Simulation summary

AuCsS$_2$Zn (space group Cmme, orthorhombic) by r2SCAN+rVV10 shifted to the HSE06 gap -> refractive index at long wavelengths 2.31, electronic permittivity 5.32, refractive index at 589 nm 2.45, birefringence at long wavelengths 0.204, birefringence at 589 nm 0.330, onset of direct absorption at 1 per μm 2.80 eV
orthorhombic GdPtGe₂ (space group Immm) by DFT-r2SCAN -> mean Bader basin volume (Gd) 17.6 Å³, mean Bader basin volume (Pt) 23.0 Å³, mean Bader basin volume (Ge) 18.8 Å³
Cs$_3$F$_{10}$Re$_2$S (space group I4/mmm, tetragonal) by DFT-r2SCAN -> shear modulus 6.0 GPa, Young's modulus 16.3 GPa, Poisson ratio 0.35, density 4.78 g/cm³, hydrostatic bulk modulus 16.1 GPa, universal anisotropy index 1.2
AsCa$_2$OSbSr$_2$ (space group I4mm, tetragonal) by r2SCAN+rVV10 -> volume 25.9 Å³/atom
RuSn$_2$Y$_5$ (space group Pnma, orthorhombic) by DFT-r2SCAN -> states at Fermi level with spin-orbit coupling 0.71 per eV per atom
AgBaRhSb$_2$ (space group P4/nmm, tetragonal) by r2SCAN+rVV10 -> elastic constant (C11) 130 GPa, elastic constant (C12) 42.6 GPa, elastic constant (C13) 60.5 GPa, elastic constant (C33) 117 GPa, elastic constant (C44) 37.7 GPa, elastic constant (C66) 29.8 GPa
AmAs$_2$Cs$_2$O$_8$ (space group I4$_1$/amd, tetragonal) by DFT-r2SCAN -> electron density of states mass 13 m_e, effective density of conduction states at 300 K 1.2e+21 per cm³, distance to the next conduction band of its spin 0.00 eV, distance to the conduction bottom of the other spin 2.11 eV, hole mass 8.2 m_e, hole density of states mass 7.0 m_e
monoclinic C$_5$V$_6$ (space group C2/m, monoclinic) by DFT-r2SCAN -> bulk modulus 248 GPa
FeNiRh$_4$ (space group Pmmm, orthorhombic) by DFT-r2SCAN -> states at the Fermi level per eV per atom of its element (Fe 3d) 0.66, states at the Fermi level per eV per atom of its element (Ni 3d) 0.99, states at the Fermi level per eV per atom of its element (Rh 4d) 1.23
BaYZn$_4$ (space group P6/mmm, hexagonal) by DFT-r2SCAN -> reflectance (450 nm) 40 %, reflectance (550 nm) 47 %, reflectance (633 nm) 52 %, reflectance (650 nm) 55 %
carobbiite (FK) by DFT-r2SCAN -> formation energy -2.93 eV/atom; vs measured: formation enthalpy -568.7 kJ/mol, or -2.947 eV/atom (298 K, thermochemical table)
CoTh (space group Cmcm, orthorhombic) by DFT-r2SCAN -> elastic constant (C44) 44.5 GPa, elastic constant (C55) 18.4 GPa, elastic constant (C66) 6.3 GPa